First-principles data

| Compound | Symmetry | Case | Functional | Remark | Result | observed |
|---|---|---|---|---|---|---|
| Cu3O4 | I41/amd | - | r2SCAN+U | - | ΔEf -0.58 eV/atom | - |
| Cu2O5S | C2/c | - | HSE06 hybrid DFT | - | theoretical E_gap 3.62 eV | - |
| scheelite-type YVO4 | I41/a | (001) surface | r2SCAN meta-GGA | - | specific surface energy 0.84 J/m^2 | - |
| Be2SiSe4 | I-4 | - | r2SCAN+rVV10 | - | ΔEf -0.71 eV/atom | - |
| CoCr2MnTe6 | P-31m | - | r2SCAN meta-GGA | - | magnetization M 1.03 μB/atom | - |
| TiMn4Co8Si3 | Pm-3m | (210) surface | r2SCAN meta-GGA | - | specific surface energy 2.60 J/m^2 | - |
| Cu5AuSn2 | Pmm2 | - | r2SCAN meta-GGA | - | ΔEf 0.02 eV/atom | - |
| CuLiMg3Se4 | P-43m | no spin | r2SCAN meta-GGA | - | calculated density 3.58 g/cc; energy of cohesion 3.51 eV/atom | - |
| Fe2NiO6Si | P21/c | - | HSE06 hybrid DFT | - | V/N 11.0 Å³ per atom | - |
| MgZn3S4 | I4/mmm | - | r2SCAN meta-GGA | - | magnetization M 0.00 μB/atom | - |
| K8Pb2O7(O2) | P1 | - | HSE06 hybrid DFT | - | theoretical minimum direct band gap 2.64 eV; theoretical E_gap with SO coupling 2.66 eV | - |
| Ag5(BF4)2F4 | P-1 | (001) surface | r2SCAN meta-GGA | - | specific surface energy 0.22 J/m^2 | - |
| Mg4Nb2O9 | P-3c1 | - | r2SCAN meta-GGA | - | ΔEf -3.00 eV/atom | formation enthalpy = -4424 kJ/mol (powder, DSC heat of reaction of MgO with Nb2O5) |
| Cu2Mn | P4/nmm | (102) surface | r2SCAN meta-GGA | - | electron work function 4.07 eV | - |
| Au2MoO4(CO2) | I4/mcm | - | r2SCAN+rVV10 | - | calculated density 6.45 g/cc; decomposition energy ΔEd (compound minus competing phases) 344 meV per atom; energy of cohesion 4.78 eV/atom; total DOS at the Fermi energy 0.14 per eV per atom | - |
| FeTe | P63/mmc | - | r2SCAN+rVV10 | - | calculated density 7.44 g/cc; energy of cohesion 3.67 eV/atom; total DOS at the Fermi energy 0.681 per eV per atom | FeTe (P4/nmm): density = 6.8 g/cm³, cohesive energy = 650 kJ/mol, or 3.37 eV per atom (heats of formation) |
| HfN4O4Sc7 | Cmmm | - | r2SCAN meta-GGA | - | shear modulus of elasticity 147 GPa; E-modulus 356 GPa | - |
| TiAsO3 | C2/c | - | r2SCAN+U+rVV10 | - | V/N 12.6 Å³ per atom | - |
| Al2B5 | C2/m | - | r2SCAN meta-GGA | - | calculated density 2.92 g/cc; decomposition energy ΔEd (compound minus competing phases) 24 meV per atom; energy of cohesion 5.49 eV/atom; total DOS at the Fermi energy 0.14 per eV per atom | - |
| N4OTi4 | Cmcm | - | the RPA on the bulk modulus (on r2SCAN's orbitals) | - | RPA bulk modulus 259 GPa | - |
| AlC3Cr2Ti2 MAX phase | - | - | DFT (PBEsol) | - | largest local moment 0.57 μB; saturation magnetic polarisation Js 0.00 T; abs(P(EF)) 0.00 %; energy of the lowest non-ferromagnetic order relative to the ferromagnetic state -11 meV per magnetic atom | - |
| MoNTa2 | P4/nmm | - | r2SCAN meta-GGA | - | ΔEf -0.67 eV/atom | - |
| Ca3GeHf2 | Pm | - | r2SCAN meta-GGA | the magnetic order is undecided | largest local moment 0.05 μB; saturation magnetic polarisation Js 0.00 T; abs(P(EF)) 8 % | - |
| Cl6CoTh | P21/c | - | r2SCAN+U | - | ΔEf -1.96 eV/atom | - |
| C16 FeZr2 | - | - | r2SCAN meta-GGA | - | shear modulus of elasticity 19 GPa; E-modulus 54 GPa | - |
| Hg4SiO4 | C2/m | - | r2SCAN+rVV10 | - | calculated density 9.78 g/cc; decomposition energy ΔEd (compound minus competing phases) 41 meV per atom; energy of cohesion 3.34 eV/atom; total DOS at the Fermi energy 0.06 per eV per atom | - |
| BBa2CuO5 | P63/m | - | r2SCAN meta-GGA | - | magnetization M 0.00 μB/atom | - |
| Br4KTl | Pnma | - | r2SCAN+rVV10 | - | magnetization M 0.00 μB/atom | - |
| O3ThZn | Pnma | (100) surface | r2SCAN meta-GGA | - | specific surface energy 1.08 J/m^2 | - |
| GaN3Zn3 | P21/m | - | r2SCAN meta-GGA | - | magnetization M 0.00 μB/atom | - |
| MgMo2O4 | I-4m2 | - | HSE06 hybrid DFT | - | theoretical E_gap 1.89 eV | - |
| Fe4Ir9Rh3 | P-42m | - | r2SCAN meta-GGA | - | magnetization M 0.00 μB/atom | - |